compound & symmetry & system & functional & remark & result & experimental value \\
\hline
CsKCuBrCl$_{6}$ & P4$_{2}$/mmc & - & MACE-MPA-0 (machine-learned potential) & - & maximum phonon frequency at Γ (simulation cell) 347.4 cm⁻¹; energy relative to the I-4m2 ordering 0.130 meV/atom & - \\
MgCdZn$_{4}$Te$_{6}$ & P3m1 & - & LDA & - & V/N 30 A^3/atom & - \\
TlCrO2Cl2 & Pmm2 & spins alternating (100) planes & rVV10 & - & magnetization M 0.0 μB/atom & - \\
Cu$_{3}$AgNb$_{4}$O$_{12}$ & P1 & pressurized to 5 GPa & r²SCAN & - & cell length a 5.179 Å; cell parameter along the b axis 5.578 Å; c lattice constant 7.669 Å; theoretical density 6.479 g/cm³; average distance from each atom to its closest neighbor 1.931 Å; min. O–1NN distance 1.870 Å & - \\
AsSe2 & R-3m & - & HSE06+D3(BJ) & - & computed E$_{g}$ 0.0 eV & - \\
pentaerythritol (C$_{5}$H$_{12}$O$_{4}$) & - & pressurized to 6 GPa & rVV10 & - & V/N 6 A^3/atom & C5H12O4 (I-4) at ambient pressure: volume = 7.49 Å³/atom (15 K, diffraction) \\
TiNb$_{4}$ & C2/m & - & PBEsol & - & V/N 17 A^3/atom & - \\
VMoSi$_{3}$C$_{5}$ & P3m1 & - & WC & - & DOS within ~0.2 eV of E$_{F}$ 0.285 states/eV per atom & - \\
InB$_{3}$P$_{3}$As & Cm & pressurized to 6 GPa & PBEsol & - & V/N 14 A^3/atom & - \\
Pt$_{8}$Pb & I4/mmm & - & PBEsol & - & computed E$_{g}$ 0.0 eV & - \\
L12 PtNi$_{3}$ & Pm-3m & under biaxial strain of +2% in the (111) plane & TM & - & V/N 12 A^3/atom & - \\
Rh$_{2}$NiAl$_{4}$ & R-3m & - & HSE06 & - & V/N 14 A^3/atom & - \\
Lu4CGa2 & I4/mmm & - & HSE06 & - & computed E$_{g}$ 0.0 eV & - \\
Sr$_{6}$SnO$_{8}$ & Fm-3m & - & LDA & - & computed E$_{g}$ 2.5 eV & - \\
Pb$_{4}$SrTe$_{5}$ & R-3m & under biaxial strain of +1.6% in the (0001) plane & PBE0 & - & computed E$_{g}$ 2.1 eV & - \\
ScC2 & C2/m & - & RPA@r2SCAN & doubtful: it includes the strain energy of another functional's geometry & E$_{form}$ -0.3 eV atom⁻¹ & - \\
stannic oxide & Pnma & in the PbO$_{2}$ lattice & r²SCAN & - & computed E$_{g}$ 0.8 eV & unstrained SnO2 (P42/mnm): band gap = 3.47 eV (298 K) \\
high quartz (silicon dioxide) & - & +1.6% [0001] uniaxial strain & optB88-vdW & doubtful & directional harmonic mean hole mass ⟨1/m$_{h}$*⟩⁻¹ 2.224 mₑ & - \\
AlBNAs & P3m1 & - & optB88-vdW & - & DOS within ~0.4 eV of E$_{F}$ 0.182 states/eV per atom & - \\
carbon dioxide & P4$_{2}$/mnm & starting from the P41212 structure & rVV10 & - & V/N 14 A^3/atom & CO2 (Pa-3): volume = 14.82 Å³/atom (150 K, diffraction) \\
CrGaB2O6 & R-3 & +0.75% uniaxial strain along [0001] & PBEsol & - & largest local spin magnetic moment μ$_{spin}$ 2.806 μB; magnetocrystalline anisotropy energy (MAE, easy axis positive) -0.008 meV/atom; magnetocrystalline anisotropy constant K (K > 0 for an easy axis) -0.148 MJ/m³; orbital magnetic moment of the most magnetic element -0.031 μB; strain energy 0.261 meV/atom; uniaxial stress σ (positive in tension) 1.587 GPa & - \\
full-Heusler ZrCo2Ga & Fm-3m & - & rMS-RPBEl & - & DOS within ~0.2 eV of E$_{F}$ 0.353 states/eV per atom; mean Fermi velocity ⟨v$_{F}$⟩ 3.829 10⁵ m/s; spin polarization near the Fermi level 89.31 %; largest local spin magnetic moment μ$_{spin}$ 0.718 μB & - \\
Ti2Ta2Cr2C3 & C2/m & - & optB88-vdW & doubtful: it includes the strain energy of another functional's geometry & E$_{form}$ -0.5 eV atom⁻¹ & - \\
Ir$_{2}$TiGa & Fm-3m & - & LDA & - & E$_{form}$ -0.7 eV atom⁻¹ & - \\
BaOsPtO$_{6}$ & P-31c & - & r²SCAN & - & theoretical density 7.448 g/cm³; average distance from each atom to its closest neighbor 2.032 Å; cell length a 5.313 Å; c lattice constant 11.29 Å; avg. NN distance at the Os site (6 neighbors) 1.943 Å & - \\
SrMg2La & Fm-3m & - & PBEsol & - & lowest q = 0 optical phonon frequency ν$_{opt}$ (minus sign if imaginary) 107.5 cm⁻¹ & - \\
lanthanum disilicate & C2/m & - & r²SCAN & doubtful & directional harmonic mean hole mass ⟨1/m$_{h}$*⟩⁻¹ 2.310 mₑ & - \\
Mo$_{3}$Pt$_{3}$Co$_{2}$ & Pmm2 & - & PBEsol & - & V/N 14 A^3/atom & - \\
Sr3Mg2Bi4 & C2/m & - & MACE-MPA-0 (machine-learned potential) & - & E$_{form}$ -0.7 eV atom⁻¹ & - \\
sulphur & P3$_{2}$21 & pressurized to 1 GPa & r2SCAN+D3(BJ) & - & m$_{e}$* 0.56 mₑ & - \\
Cs2InCl5 & P4/mmm & -1% uniaxial strain along [100] & HSE06 & - & m$_{e}$* 0.61 mₑ & - \\
Mo2ReS4Se2 & Cm & +1.5% biaxial strain in the (001) plane & LDA & - & computed E$_{g}$ 0.0 eV & - \\